TlTiO(PO4) in Pna21 was studied in HSE06, where its total (electronic + ionic) dielectric constant equals 22.3.
kyawthuite (bismuth antimonate) in C2/c, No. 15 was studied in PBE+D3, where its total (electronic + ionic) dielectric constant equals 22.9. In experiments on it, the static permittivity is 20.1 (powder, dielectric measurement at 1 MHz).
rocksalt lithium bromide in Fm-3m, No. 225 was studied in r2SCANh, where its total (electronic + ionic) dielectric constant equals 14.7. As measured, LiBr (Fm-3m) has a static permittivity of 13.2 (NaCl type, infrared reflectivity oscillator fit).
Within r2SCAN+U, with HSE06's ε∞, orthorhombic nickel orthoborate in Pnnm, No. 58 is found to have a total (electronic + ionic) dielectric constant of 7.3.
Within r2SCAN0, cubic lithium hydride in Fm-3m, No. 225 is found to have a total (electronic + ionic) dielectric constant of 13.0. Experimentally, it has a static permittivity of 12.9 (298 K, lithium-7 isotope).
Within B3LYP, orthorhombic perovskite terbium orthoferrite is found to have a total (electronic + ionic) dielectric constant of 31.1. Experimentally, TbFeO3 (Pnma) has a static permittivity of 20.5 (orthorhombic perovskite, single crystal, along a, 300 K, infrared reflectivity fit).
Within revPBE+D3, alpha-lithium ferrophosphate (remark: D3 may have made this false) is found to have a total (electronic + ionic) dielectric constant of 9.6.
Within B3LYP, magnesium aluminum oxide spinel is found to have a total (electronic + ionic) dielectric constant of 8.2. Experimentally, MgAl2O4 (Fd-3m) has a static permittivity of 8.2.
Within r2SCAN+rVV10, rock-salt CaSe in Fm-3m is found to have a total (electronic + ionic) dielectric constant of 10.7. Experimentally, it has a static permittivity of 7.8.
Within PBE+D3, CsCl-type cesium iodide is found to have a total (electronic + ionic) dielectric constant of 7.5. In the lab, it shows a static permittivity of 6.59.
Within PBE+D3, ferroelectric LiNbO3 in R3c is found to have a total (electronic + ionic) dielectric constant of 36.7. Experimentally, it has a static permittivity of 28 (single crystal, along polar axis).
Within PBE, cubic double perovskite strontium aluminum niobate is found to have a total (electronic + ionic) dielectric constant of 31.1. When it is measured, the static permittivity is 19 (ceramic, at 8.3 GHz, sintered in oxygen).
orthorhombic BaHo2CuO5 in Pnma, No. 62 was studied in RPBE, where its total (electronic + ionic) dielectric constant equals 24.8. As measured, BaHo2CuO5 (Pnma) has a static permittivity of 15.3 (ceramic, microwave frequency).
Within PBE, phenacite-type dilithium molybdate is found to have a total (electronic + ionic) dielectric constant of 5.5. Experiment gives Li2MoO4 (R-3) a static permittivity of 5.61 (ceramic, microwave, cold sintered, 95.7% dense).
Within r2SCAN+rVV10, trigonal (NH4)6Sb4(SO4)3F12 in P3, No. 143 is found to have a total (electronic + ionic) dielectric constant of 8.0. In the lab, it shows a static permittivity of 7.6 (single crystal, along a, independent of temperature).
Within r²SCAN, scheelite calcium tungsten oxide is found to have a total (electronic + ionic) dielectric constant of 10.4. Measurements on it find a static permittivity of 10 (ceramic, microwave frequency).